Calculated properties

r²SCAN gives tetragonal CsKS in P42/mmc, No. 131 a mh* (harmonic average over directions) of 2.034 m_0.

GGA-PBEsol predicts that HfSnO4 in Cmmm (-4.5% biaxial strain in the (001) plane) has a calculated minimum direct energy gap of 2.612 eV.

HSE12 gives rhombohedral VMo2N3 in R32, No. 155 an atomic volume of 9.3 Å^3/atom.

r²SCAN gives CdAlAsO in Pca21 an atomic volume of 18.9 Å^3/atom.

Experimentally, GaAs (P63mc) has a = 3.989, c = 6.564 Å (powder). Experimentally, GaAs (cubic, F-43m) has a density of 5.318 g/cm³ (300 K). r²SCAN gives 2H-GaAs a unit cell dimension a of 3.993 Å, a c lattice constant of 6.586 Å, a crystal density of 5.281 g/cm3, a mean nearest-neighbour (NN) spacing of 2.451 Å and an average distance from Ga to its 4 nearest neighbors of 2.454 Å.

PET-MAD-S 1.6 (machine-learned potential) predicts that ScGaAl in Pmma has a formation energy per atom of -0.55 eV/atom.

MACE-MPA-0 (machine-learned potential) gives orthorhombic Nb5Zn in Cmmm, No. 65 (remark: without LO-TO splitting) a maximum zone-center phonon frequency (no LO-TO splitting) of 216 1/cm.

PET-OMAD-S (machine-learned potential) gives rhombohedral Pb3ZnSe2Te2 in R-3m, No. 166 (remark: without LO-TO splitting) a maximum zone-center phonon frequency (no LO-TO splitting) of 145 1/cm.